Simulation summary

| crystal | symmetry | system | measured | theory | result |
|---|---|---|---|---|---|
| CsThBrCl₄ | Pnma, no. 62 | - | - | r2SCAN | magnetization M 0.00 μ_B/atom |
| GdPd₂Pb | Fm3̄m, no. 225 | - | - | r2SCAN | largest atomic magnetic moment 7.07 μB; saturation magnetisation μ_0M_s 0.00 T; absolute value of the spin polarization at EF 0.0 %; energy of the lowest non-ferromagnetic order relative to the ferromagnetic state -3.4 meV per magnetic atom |
| Zr₃Co₄NiB₂ | P4/mbm, no. 127 | - | - | r2SCAN | ρ 7.77 g/cm3; formation energy ΔEcp relative to the most competing phases 79 meV/atom; cohesive energy (E_coh) 5.73 eV atom⁻¹; density of states at the Fermi energy 0.48 per eV per atom |
| CuCd₂O₂Cl₂ | I4/mmm, no. 139 | - | - | r²SCAN+rVV10 | largest atomic magnetic moment 0.52 μB; saturation magnetisation μ_0M_s 0.00 T; energy of the lowest non-ferromagnetic order relative to the ferromagnetic state -101 meV per magnetic atom |
| Na2PtHgBi2 | I-42d | no spin | - | r2SCAN | K0 44 GPa |
| Cu₄NiTiSe₄ | I4̄, no. 82 | - | - | r²SCAN+rVV10 | K0 81 GPa |
| Cd(OH)Cl | P6₃mc, no. 186 | - | formation enthalpy -498 kJ/mol (powder, 298 K, observed value from the National Bureau of Standards thermochemical tables) | r²SCAN+D4 | E_f -1.32 eV atom⁻¹ |
| InS | Pccn | - | - | PBE | magnetization M 0.00 μ_B/atom |
| NbB₃ | C2/m, no. 12 | compare: mixture | - | BEEF-vdW against the same mixture | E(compound) − E(competing-phase mixture) in BEEF-vdW 47 meV/atom |
| Lu₂BeO₄ | Cmc2₁, no. 36 | - | - | r2SCAN | ρ 8.61 g/cm3; cohesive energy (E_coh) 6.83 eV atom⁻¹ |
| YCo2B6 | Pmma | - | - | PBE | E_f -0.44 eV atom⁻¹ |
| CoV₂O₆ | P2₁/c, no. 14 | - | - | r2SCAN | E_f -2.22 eV atom⁻¹ |
| YbOCl | P4/nmm | - | - | PBEsol | PBEsol band gap excluding f states (at the Hubbard-I valence) 4.9 eV |
| Mg3W2B10 | Cmmm | - | - | PBE | magnetization M 0.00 μ_B/atom |
| cubic Laves phase YPt₂ | - | - | - | r2SCAN | magnetization M 0.00 μ_B/atom |
| MgSO4 | Cmcm | - | density 2.96 g/cm³ (orthorhombic) | HSE06 | theoretical minimum direct band gap 7.67 eV; ρ 2.74 g/cm3 |